Simulation summary

compound; space group; case; method; remark; cell volume per atom [Å³ per atom]; expt.
Cr3Co3Ir2; P-6m2, no. 187; under biaxial strain of +0.8% in the (0001) plane; DFT (LDA); -; 11.3; -
PtNiSi2; Pmn21, no. 31; under biaxial strain of +1.6% in the (100) plane; DFT (PBE); -; 14.0; -
cubic perovskite CsPbF3; -; -; DFT (PBE); -; 23.6; volume = 22.12 Å³/atom (diffraction)
Te-I; -; -; PBE+D3(BJ); -; 32.1; volume = 34.00 Å³/atom (diffraction)
HfSnSi2O8; Pm, no. 6; under biaxial strain of +3% in the (001) plane; CHGNet 0.3.0+D3(BJ) (machine-learned potential); -; 10.3; -
PbAl2TiO6; I-42m; -; MACE-MPA-0 (machine-learned potential); -; 10.5; -
CaMnAsBr; Pmm2, no. 25; -; DFT (PBEsol); not the ground state; 23.5; -
Na6MnCl8; Fm-3m; +3% uniaxial strain along [110]; MACE-MPA-0 (machine-learned potential); -; 24.8; unstrained Na6MnCl8 (Fm-3m): volume = 23.59 Å³/atom (diffraction)
Si2GeN4; P1, no. 1; uniaxial strain ε = -0.5% along [010]; DFT (r2SCAN); -; 11.0; -
Ho3Fe6Ni2Ga; P63/mmc, no. 194; -; DFT (PBE); -; 15.2; -
Ta5CAs4; R-3m, no. 166; P = 3 GPa; DFT (r2SCAN); -; 16.1; -
ordered HgSe0.5Te0.5; P3m1, no. 156; -; Stillinger-Weber (force field); -; 30.8; -